Simulation summary

formula; symmetry; case; method; remark; volume per atom [Å3/atom]; expt.
SnGeSi2O8; P1; -; DFT-PBE; -; 18; -
Ag6Cu6Sn3Sb; Pmm2; -; DFT-PBEsol; -; 16; -
PbSiGe₆; Amm2; -1.6% [010] uniaxial strain; DFT-PBE; -; 25; -
SbAlNP; R3m; -; PET-OMAD-S (machine-learned potential); -; 16; -
ZrTa3Si4; Pmm2; at 12 GPa; PET-OMAD-S (machine-learned potential); doubtful: it relaxed to a cell whose proportions differ from the given one's by over 8%; 15; -
CrMoO₆; P4/mmm; -; DFT-PBEsol; -; 13; -
TiCu; P-6m2; at 10 GPa; DFT-PBEsol; -; 13; TiCu (P4/mmm) at ambient pressure: volume = 14.08 Å³/atom (diffraction)
zinc-blende CdSe; F4̄3m; +1% [110] uniaxial strain; DFT-PBE; -; 30; unstrained CdSe (P63mc): volume = 28.05 Å³/atom (diffraction)
GeBiSbS₄; I4̄m2; P = 4 GPa; MACE-MPA-0 (machine-learned potential); -; 23; -
CsRbSiBrI₅; Imm2; -; DFT-PBEsol; -; 39; -
D022 TaAl₃; -; -1% [110] uniaxial strain; PET-OMat-S (machine-learned potential); -; 16; unstrained TaAl3 (I4/mmm): volume = 15.75 Å³/atom (293 K, diffraction)
ZnWO3; R-3c; -; DFT-PBEsol; -; 11; -